HgC4F6 in P-1, triclinic
functional: r²SCAN+D4
volume: 14 A^3/atom
observed: volume 13.73 Å³/atom (110 K, diffraction)

Ge2H3I2Cl in P1, triclinic
functional: rev-vdW-DF2
volume: 24 A^3/atom

CaAu4Bi in F-43m
functional: r2SCAN meta-GGA
volume: 21 A^3/atom

SrNi3Pd2Sb3 in Cmcm, orthorhombic
functional: r2SCAN meta-GGA
volume: 19 A^3/atom